Computed values

Within HSE, Zr4CoPd [P4/mmm] is found to have a net magnetic moment of 0.28 μB per atom. CoSnF6 [R-3] was studied in LDA+U, where its net magnetic moment equals 0.38 μB per atom. Within r²SCAN, MnSn2 [Pnnm] (remark: not the ground state) is found to have a net magnetic moment of 1.11 μB per atom. Within MS-PBEl, MnCoNiAl [F-43m] is found to have a net magnetic moment of 1.25 μB per atom. When MnCoNiAl (alloy, Pm-3m) is measured, the saturation moment per atom is 1.225 μB (magnetometry). ScNiF6 [R-3] (at 1.5 GPa) was studied in r2SCAN+rVV10, where its net magnetic moment equals 0.38 μB per atom. Within HSE, FePd3 [R-3m] is found to have a net magnetic moment of 1.14 μB per atom. Experiment gives FePd3 (Pm-3m) a saturation moment per atom of 1.147 μB (experimental moment per unit cell). CrGaNbVO8 [Cm] was studied in HLE17, where its net magnetic moment equals 0.25 μB per atom. Within HSE, RbFeTe2 [C2/c] is found to have a net magnetic moment of 0.00 μB per atom. Ni7Al [I4/mmm] (biaxially strained by -1.5% in the (100) plane) was studied in r²SCAN, where its net magnetic moment equals 0.46 μB per atom. Within HSE06+D3(BJ), HfVI6 [P-31m] (remark: not the ground state) is found to have a net magnetic moment of 0.38 μB per atom. CaNiMnGe2 [I-4m2] was studied in LDA (remark: doubtful: the cells may be in different spin or electronic states, so their differences needn't come from the stated change), where its net magnetic moment equals 0.17 μB per atom. Within HSE, TaCo2In [Fm-3m] (on the lattice of TaRu2In) is found to have a net magnetic moment of 0.62 μB per atom. LuCoF6 [R-3] was studied in HSE, where its net magnetic moment equals 0.50 μB per atom. Within r2SCAN-L, NiSnF6 [R-3] (uniaxial [0001] strain of -3%, laterally clamped) is found to have a net magnetic moment of 0.25 μB per atom. Within mBEEF, corundum vanadium sesquioxide [R-3c] (+2% (11-20) biaxial strain, out-of-plane dimension fixed) is found to have a net magnetic moment of 0.80 μB per atom. Within revTPSS, CoIrPt8 [P4/m] is found to have a net magnetic moment of 0.36 μB per atom. CoPdNi2 [P4/mmm] was studied in HISS (remark: doubtful: it relaxed to a cell whose proportions differ from the given one's by over 8%), where its net magnetic moment equals 1.08 μB per atom. Within r²SCAN, CoRh2Pt [I-4m2] (lattice parameters set to RuRh2Pt values) is found to have a net magnetic moment of 0.79 μB per atom. Fe2Ga3 [P-3m1] was studied in PBEsol+SOC, where its net magnetic moment equals 0.79 μB per atom. Within PBEsol+SOC, Sc3Mn2Zn [P4/mmm] is found to have a net magnetic moment of 0.57 μB per atom. Within vdW-DF2, L10 NiFe [P4/mmm] (+1.5% (110) biaxial strain, out-of-plane dimension fixed) is found to have a net magnetic moment of 1.63 μB per atom. Experiment gives unstrained Fe0.5Ni0.5 (alloy, Fm-3m) a saturation moment per atom of 1.69 μB (experimental value quoted from Swartzendruber et al.). L12 FePt3 [Pm-3m] (uniaxial [110] strain of +3%, laterally clamped) was studied in mBEEF (remark: not the ground state), where its net magnetic moment equals 1.12 μB per atom. Experiment gives unstrained Fe0.25Pt0.75 (alloy, Fm-3m) a saturation moment per atom of 0.94 μB (4.2 K, magnetization). Within r²SCAN, MgFe2O3 [C2/m] (at 3 GPa) (remark: not the ground state) is found to have a net magnetic moment of 0.00 μB per atom. L12 CrNi3 [Pm-3m] (-2% uniaxial strain along [001]) was studied in AM05+SOC, where its net magnetic moment equals 0.54 μB per atom.